At the PBEsol level, MgZn₅Te₆ (space group No. 146) shows a crystal density of 5.384 g/cc, a mean distance to the closest neighbouring atom of 2.636 angstrom, a lattice parameter along the a axis of 7.485 angstrom, a lattice constant c of 21.30 angstrom and an average Te-site bond length (4 nearest neighbors) of 2.653 angstrom.
According to r²SCAN, YInN2 (space group P4/mmm) has a crystal density of 6.979 g/cc, a mean distance to the closest neighbouring atom of 2.396 angstrom, a lattice parameter along the a axis of 3.392 angstrom, a lattice constant c of 4.792 angstrom and an average Y-site bond length (6 nearest neighbors) of 2.398 angstrom.
In the lab, unstrained ZnTe (F-43m) shows a density of 5.65 g/cm³. At the PBEsol level, ZnTe (+1.5% (001) biaxial strain) shows a crystal density of 5.664 g/cc, a mean distance to the closest neighbouring atom of 2.639 angstrom, a shortest Zn–neighbor distance in the first coordination shell of 2.639 angstrom, a longest Zn bond length in the first coordination shell of 2.639 angstrom and an out-of-plane strain ε⊥ for the (001) orientation of -1.704 %.
According to PBEsol, Ta2HfSnS4 (space group P-6m2) has a crystal density of 8.381 g/cc, a mean distance to the closest neighbouring atom of 2.501 angstrom, a lattice parameter along the a axis of 3.256 angstrom, a lattice constant c of 33.98 angstrom and an average Hf-site bond length (2 nearest neighbors) of 2.529 angstrom.
At the PBE level, Sr₃SnTi₂O₉ (space group No. 123) shows a crystal density of 5.383 g/cc, a mean distance to the closest neighbouring atom of 2.140 angstrom, a lattice parameter along the a axis of 4.002 angstrom, a lattice constant c of 11.97 angstrom and an average Sn-site bond length (6 nearest neighbors) of 2.028 angstrom.
Measurements on NiSi (Pnma) find a density of 5.99 g/cm³ and a = 5.175, b = 3.332, c = 5.609 Å (diffraction, on the paper's own axes). At the LDA level, MnP-type NiSi (space group Pnma) shows a crystal density of 6.220 g/cc, a mean distance to the closest neighbouring atom of 2.247 angstrom, a lattice parameter along the a axis of 5.084 angstrom, a unit-cell parameter b of 3.332 angstrom, a lattice constant c of 5.470 angstrom and an average Ni-site bond length (10 nearest neighbors) of 2.444 angstrom.
According to r²SCAN, GaHf₂NbO₈ (space group No. 82) has a crystal density of 8.366 g/cc, a mean distance to the closest neighbouring atom of 1.918 angstrom, a lattice parameter along the a axis of 4.964 angstrom, a lattice constant c of 10.43 angstrom and an average Ga-site bond length (4 nearest neighbors) of 1.866 angstrom.
As measured, VO (Fm-3m) has a density of 5.76 g/cm³ (cubic, defect NaCl type) and a = 4.08 Å (NaCl type, 298 K). At the LDA level, rock-salt VO shows a crystal density of 6.508 g/cc, a mean distance to the closest neighbouring atom of 2.044 angstrom, a lattice parameter along the a axis of 4.088 angstrom and an average O-site bond length (6 nearest neighbors) of 2.044 angstrom.